First-principles data

Formula; Symmetry; System; experiment; Method; Remark; Result
wurtzite Zn0.67Mg0.33O with Ca on 4.17% of the cation sites; -; stress-free, one quasi-random Zn30Mg16Ca2O48 cell; -; HSE06; not checked against measurements; "a-axis length 3.278 angstrom; unit-cell parameter c 5.190 angstrom"
layered hexagonal GaN alloyed with Gd (16.7% of the cation sublattice), flat layers imposed; -; wz (0001) in-plane lattice, ε∥ = 0%, 1 SQS, Ga₄₀Gd₈N₄₈; -; r²SCAN; not checked against measurements; "a-axis length 3.298 angstrom; unit-cell parameter c 5.291 angstrom"
polar o-phase (Pca21) Hf₀.₂₅Zr₀.₇₅O₂ containing uncompensated O vacancies at a site concentration of 3.12%; -; cell and ions relaxed to zero stress, single Zr₂₄Hf₈O₆₂ SQS cell; -; r2SCAN+rVV10; not checked against measurements; "a-axis length 5.259 angstrom; lattice parameter b 5.052 angstrom; unit-cell parameter c 5.054 angstrom"
hexagonal Hf-Os compound HfOs₂; P6₃/mmc; -; a = 5.184, c = 8.468 Å (C14); r²SCAN; -; "unit cell dimension a 5.177 angstrom; c-axis length 8.536 angstrom"
La-doped wurtzite Al₀.₇₅Sc₀.₂₅N with La on 2.08% of cation sites; -; cell and ions relaxed to zero stress, single Al₃₅Sc₁₂LaN₄₈ SQS cell; -; LDA; not checked against measurements; "a-axis length 3.216 angstrom; unit-cell parameter c 4.976 angstrom"
wurtzite AlN with In on 8.33% of the cation sites; -; (0001) film at -2% biaxial strain, one quasi-random Al44In4N48 cell; -; r2SCAN+rVV10; not checked against measurements; "a-axis length 3.076 angstrom; unit-cell parameter c 5.092 angstrom"
Yb-doped wurtzite AlN with Yb on 16.7% of cation sites; -; cell and ions relaxed to zero stress, single Al₄₀Yb₈N₄₈ SQS cell; -; HSE06; not checked against measurements; "a-axis length 3.217 angstrom; unit-cell parameter c 5.051 angstrom"
A15 Mo3Sn; Pm-3n; -; a = 5.094 Å (A15); PBEsol; -; unit cell dimension a 5.0631 angstrom
anatase TiO2 with 1 Be for Ti and 1 W for Ti in 8 formula units; -; lowest arrangement found, stress-free, space group P1, the ideal anatase cell's axes a ≤ b; -; r2SCAN+rVV10; not checked against measurements; "unit-cell dimension a 3.769 angstrom; b 3.793 angstrom; c-axis length 9.507 angstrom; cell volume per formula unit 33.97 Å^3; maximum deviation of the cell angles from 90° 0.2 °"
magnesium-doped Hf₀.₅Zr₀.₅O₂ in the polar Pca2_1 phase, Mg on 6.25% of cation sites with compensating V_O on 3.12% of O sites; -; (111) growth plane, 0% biaxial strain, disorder represented by a single quasi-random Hf₁₅Zr₁₅Mg₂O₆₂ supercell; -; PBEsol; not checked against measurements; "a-axis length 5.224 angstrom; lattice parameter b 5.046 angstrom; unit-cell parameter c 5.058 angstrom"
layered hexagonal (held flat) AlN with B on 16.7% of the cation sites, with the dopants filling whole columns along c; -; stress-free, Al40B8N48 cell; -; PBEsol; not checked against measurements; "a-axis length 3.155 angstrom; unit-cell parameter c 4.278 angstrom"
rhombohedral LaNi₂Si (lanthanum nickel silicide); R3̄m; -; a = 4.026, c = 15.066 Å (SrCu2Ga type, rhombohedral, single crystal, 300 K, hexagonal setting, single-crystal XRD); r²SCAN; -; "unit cell dimension a 3.9846 angstrom; c-axis length 15.1535 angstrom"
samarium-doped ZrO₂ in the polar Pca2_1 phase, Sm on 6.25% of cation sites with compensating V_O on 1.56% of O sites; -; cell and ions relaxed to zero stress, single Zr₃₀Sm₂O₆₃ SQS cell; -; HSE06; not checked against measurements; "a-axis length 5.290 angstrom; lattice parameter b 5.079 angstrom; unit-cell parameter c 5.119 angstrom"
Be-Zr co-doped wurtzite AlN with 4.17% Be and 4.17% Zr on the cation sites; -; cell and ions relaxed to zero stress, single Al₄₄Be₂Zr₂N₄₈ SQS cell; -; LDA; not checked against measurements; "a-axis length 3.102 angstrom; unit-cell parameter c 4.936 angstrom"
wurtzite AlN with Be on 25% of the cation sites and Sn on 25% of the cation sites; -; stress-free, one quasi-random Al24Be12Sn12N48 cell; -; r²SCAN; not checked against measurements; "a-axis length 3.149 angstrom; unit-cell parameter c 5.037 angstrom"
layered hexagonal AlN (layers constrained to be planar) co-doped with 2.08% Be on the cation sublattice and 2.08% O on the anion sublattice; -; cell and ions relaxed to zero stress, single Al₄₇BeN₄₇O SQS cell; -; PBEsol; not checked against measurements; "a-axis length 3.297 angstrom; unit-cell parameter c 4.136 angstrom"